ordered Sn0.25Ge1.75C [C2] by PBEsol (remark: doubtful: the cell and its end members may not have kept one structure) -> energy of mixing ΔE_mix (reference states: Ge2C and Sn2C, both in space group I-4m2) 20.88 meV/atom
Sn4S7Te [R3m] by HSE06 -> single-crystal elastic constant C13 21.53 GPa, single-crystal elastic constant C33 93.75 GPa, single-crystal elastic constant C44 25.47 GPa, Poisson's ratio (Voigt–Reuss–Hill average) 0.240, polycrystalline longitudinal elastic wave velocity vl 4.115 km s⁻¹, S-wave velocity of the polycrystalline material 2.407 km s⁻¹
CoVO3 [Cmcm] by HSE06 (remark: without LO-TO splitting) -> highest phonon wavenumber at q = 0 (without LO–TO splitting) 994 cm^-1
CsLiTeBr5Cl [P1] by LDA -> energy of mixing ΔE_mix (reference states: CsLiTeCl6 and CsLiTeBr6, both in space group P312) -1.237 meV/atom
Cs2MgI3Br [Immm] by r2SCAN -> average ε∞ 3.115, directionally averaged long-wavelength refractive index 1.765
CrIr3 [Pm-3m], +3% uniaxial strain along [111] by PBEsol -> softest optical mode frequency at q = 0 (negative if unstable) 107.4 cm^-1
GaBN2 [P-4m2] by r2SCAN -> theoretical band gap 3.63 eV
Ti2CdCl4 [C2/m], at 2 GPa by rVV10 -> theoretical band gap 0.00 eV
TiWGe [P-62m] by PET-OMAD-S (machine-learned potential) -> softest optical mode frequency at q = 0 (negative if unstable) 93.62 cm^-1
MoO2Cl2 [Pmc21] by LDA -> V/N 22.2 Å³/atom
gallium orthotantalate (GaTaO4) [Cmmm] by PBEsol -> V/N 10.9 Å³/atom
zinc molybdenum oxide (ZnMoO4) [I4_1/a], at 4 GPa by TM -> V/N 10.6 Å³/atom [lab value: ZnMoO4 (P-1) at ambient pressure: volume = 14.27 Å³/atom (diffraction)]
AuCu3 [P6_3/mmc] by PBEsol -> V/N 12.8 Å³/atom [lab value: AuCu3 (Pm-3m): volume = 13.08 Å³/atom (diffraction)]
Hf3Te2 [I4/mmm] by LDA -> mean density of states in a window of roughly ±0.2 eV centred on EF 0.531 states/eV per atom
ordered In0.25Al0.5Ga0.25As0.5Sb0.5 [Pm] by r2SCAN -> lattice parameter along the a axis 6.981 angstrom, b lattice parameter 4.259 angstrom, lattice parameter c 7.346 angstrom, crystallographic density Dx 4.805 g/cm³, average nearest-neighbour interatomic distance 2.538 angstrom, angle β between the conventional lattice vectors a and c 90.06 degrees
YSc2Rh3Ni6 [C2/m] by PBEsol+DMFT -> maximum PM-phase persistent d-shell moment 0.239 μ_B, highest instantaneous on-site magnetic moment of the d electrons 1.169 μ_B, quasi-particle mass in units of the bare band mass 1.724
Ti2Sn3S10 [P-3m1] by r2SCAN+D3(BJ) -> average electron effective mass 1.04 m_0
rhombohedral indium(II) selenide by evGW@r2SCAN -> theoretical smallest valence-to-conduction band gap at the same k-point 1.540 eV [lab value: smallest direct gap = 1.35 eV (rhombohedral)]
Li4HF3 [Pm-3m], +1.5% shear strain between [110] and [001] by r2SCAN (remark: without LO-TO splitting) -> highest phonon wavenumber at q = 0 (without LO–TO splitting) 987 cm^-1
Ta5Rh [P4/mmm], +2% biaxial strain in the (001) plane, other dimensions held by PBEsol -> mean density of states in a window of roughly ±0.2 eV centred on EF 0.841 states/eV per atom, strain-induced change in total energy 20.39 meV/atom, average in-plane stress (tensile positive) 9.264 GPa
PtRhB2 [I-4m2], at 4.5 GPa by PBEsol (remark: without LO-TO splitting) -> highest phonon wavenumber at q = 0 (without LO–TO splitting) 835 cm^-1
Nb3WMo4 [P4/mmm] by LDA+SOC -> theoretical band gap 0.00 eV
FeCo2Sb [I4/mmm] by HSE12s (remark: doubtful: the cell isn't fully relaxed) -> V/N 14.3 Å³/atom
Ag4Al3 [Immm], +1% biaxial strain in the (001) plane by HSE06 -> theoretical band gap 0.00 eV